Computed values

We ran PBEsol on alpha-gallium(III) oxide (-2.4% (0001) biaxial strain) and found that its frequency of the lowest Γ-point optical mode (negative values denote imaginary frequencies) is 157.9 cm⁻¹, its average high-frequency dielectric constant is 4.310, its mean long-wavelength refractive index is 2.076 and its double refraction (ne − no) is 0.002. Measurements on Ga2O3 (R-3c) find a refractive index of 2.01 (film, 269 nm, at 633 nm, spectroscopic ellipsometry). Measurements on unstrained Ga2O3 (α, corundum, R-3c) find an electronic permittivity of 3.69.
We ran PET-OMAD-S (machine-learned potential) on TiVMnFe in P4mm (at 2.5 GPa) and found that its mean atomic volume is 11.8 Å³/atom.
We ran PBEsol on TiTa in P-3m1 and found that its density of states within about 0.2 eV of the Fermi energy is 1.431 states/eV per atom and its ⟨vF⟩ is 2.985 10⁵ m/s.
We ran PBEsol on CdSnO3 in R32 and found that its E_form is -1.46 eV per atom.
When ZrTaSiN in R3m is calculated with LDA, the density is 9.249 g/cm^3, the mean nearest-neighbour distance is 2.294 angstrom, the cell parameter a is 3.237 angstrom, the length of lattice vector c is 18.66 angstrom and the ⟨d⟩ from the Ta site to its 3 NNs is 2.150 angstrom.
We ran PBE on Ge3SiO8 in P2/m (-1.6% axial strain in the [001] direction) and found that its mean atomic volume is 9.2 Å³/atom.
We ran HSE06 on Y3AlO6 in R3 and found that its theoretical electronic band gap is 6.31 eV.
We ran PBE on bcc niobium metal and found that its density of states within about 0.2 eV of the Fermi energy is 1.536 states/eV per atom and its ⟨vF⟩ is 5.531 10⁵ m/s.
We ran EAM (force field) on NiFe in R-3m and found that its mean atomic volume is 11.3 Å³/atom. In experiments on NiFe (P4/mmm), the volume is 11.49 Å³/atom (diffraction).
We ran rigid-ion Morse (force field) on scandium aluminate (ScAlO3) in C2/m (-0.75% (001) biaxial strain) and found that its energy relative to the unstrained structure is 1.349 meV/atom and its average in-plane stress (tensile positive) is -2.828 GPa.
When MgCu3S2Se2 in P3m1 is calculated with PBEsol, the mean atomic volume is 19.5 Å³/atom.
When HfZrVN3 in P3m1 is calculated with WC (remark: doubtful), the density of states within about 0.2 eV of the Fermi energy is 0.509 states/eV per atom.
When Mg3AsH3 in Pm-3m is calculated with HSE06@PBE, the theoretical electronic band gap is 2.79 eV.
We ran CHGNet 0.3.0 (machine-learned potential) on CdZnSc4O8 in F-43m (at 20 GPa) and found that its mean atomic volume is 11.5 Å³/atom.
We ran PBE on B2 ruthenium aluminide in Pm-3m and found that its mean atomic volume is 13.5 Å³/atom. Measurements on it find a volume of 13.39 Å³/atom (diffraction).
When Cu2Mn2AsSb in P4mm is calculated with PBE, the density of states within about 0.2 eV of the Fermi energy is 0.357 states/eV per atom, the spin polarization near EF is -2.25 % and the maximum spin magnetic moment on a single atom is 3.233 Bohr magnetons.